Computed values

## Tl2Ac2HfS6 (space group C2/m)
r²SCAN+rVV10 results
unsigned quadrupole coupling constant (QCC) of Hf: 33.0 MHz
max. NQR freq. (Hf): 7.02 MHz

## C13H14BN3O (space group P1, #1)
r²SCAN+rVV10 results
unsigned quadrupole coupling constant (QCC) of O: 9.85 MHz
max. NQR freq. (O): 2.72 MHz

## MgNaKH4 (space group Cmcm, #63)
DFT (r2SCAN) results
unsigned quadrupole coupling constant (QCC) of Na: 0.551 MHz
max. NQR freq. (Na): 0.276 MHz
Mg-site V_zz: -0.21 ×10²¹ V/m²
electric field gradient asymmetry η at the magnesium nucleus: 0.12
unsigned quadrupole coupling constant (QCC) of Mg: 1.01 MHz
max. NQR freq. (Mg): 0.301 MHz

## CuRu2Sc3 (space group P4/mmm, #123)
DFT (r2SCAN) results
unsigned quadrupole coupling constant (QCC) of Cu: 16.0 MHz
max. NQR freq. (Cu): 8.02 MHz

## KAsF6 (space group R-3, #148)
DFT (r2SCAN) results
unsigned quadrupole coupling constant (QCC) of As: 3.36 MHz
max. NQR freq. (As): 1.68 MHz
F-site V_zz: 19.6 ×10²¹ V/m²
electric field gradient asymmetry η at the fluorine nucleus: 0.08
experiment: quadrupole coupling 2.87 MHz (for As, for ⁷⁵As, at 293 K, by nuclear magnetic resonance, on a powder)

## ZrNbRu2 (space group P4/mmm)
DFT (r2SCAN) results
unsigned quadrupole coupling constant (QCC) of Nb: 2.08 MHz
max. NQR freq. (Nb): 0.347 MHz
Ru-site V_zz: 0.70 ×10²¹ V/m²
electric field gradient asymmetry η at the ruthenium nucleus: 0.00
unsigned quadrupole coupling constant (QCC) of Ru: 7.84 MHz
max. NQR freq. (Ru): 2.35 MHz

## CsMgCl3·6H2O (space group C2/c)
DFT (r2SCAN) results
unsigned quadrupole coupling constant (QCC) of Mg: 1.65 MHz
max. NQR freq. (Mg): 0.451 MHz

## C14H14CoN8O2 (space group P21/c, #14)
r²SCAN+rVV10 results
unsigned quadrupole coupling constant (QCC) of O: 11.4 MHz
max. NQR freq. (O): 3.36 MHz

## LiBr·2H2O (space group P21/c)
r²SCAN+rVV10 results
unsigned quadrupole coupling constant (QCC) of Br: 12.7 MHz
max. NQR freq. (Br): 6.75 MHz

## MgAu2Sb (space group P4/mmm)
DFT (r2SCAN) results
unsigned quadrupole coupling constant (QCC) of Sb: 382 MHz
max. NQR freq. (Sb): 115 MHz

## ordered Hf1.5Zr0.5N (space group P-3m1, #164)
DFT (r2SCAN) results
unsigned quadrupole coupling constant (QCC) of Zr: 2.65 MHz
max. NQR freq. (Zr): 0.796 MHz

## VLaO3 (space group Imma, #74)
r²SCAN+U results
unsigned quadrupole coupling constant (QCC) of V: 7.53 MHz
max. NQR freq. (V): 1.46 MHz

## LaNiPdAl (space group P-3m1)
DFT (r2SCAN) results
unsigned quadrupole coupling constant (QCC) of Ni: 27.1 MHz
max. NQR freq. (Ni): 13.5 MHz
Pd-site V_zz: 6.31 ×10²¹ V/m²
electric field gradient asymmetry η at the palladium nucleus: 0.00
unsigned quadrupole coupling constant (QCC) of Pd: 101 MHz
max. NQR freq. (Pd): 30.2 MHz

## BeZnS2 (space group Pmn21, #31)
DFT (r2SCAN) results
unsigned quadrupole coupling constant (QCC) of Be: 0.077 MHz
max. NQR freq. (Be): 0.039 MHz

## Sn4In2Ba (space group Cmmm, #65)
DFT (r2SCAN) results
unsigned quadrupole coupling constant (QCC) of In: 107 MHz
max. NQR freq. (In): 17.7 MHz

## GaNb2N (space group P63/mmc, #194)
DFT (r2SCAN) results
unsigned quadrupole coupling constant (QCC) of Ga: 58.0 MHz
max. NQR freq. (Ga): 29.0 MHz
N-site V_zz: -0.39 ×10²¹ V/m²
electric field gradient asymmetry η at the nitrogen nucleus: 0.00
unsigned quadrupole coupling constant (QCC) of N: 0.194 MHz
max. NQR freq. (N): 0.146 MHz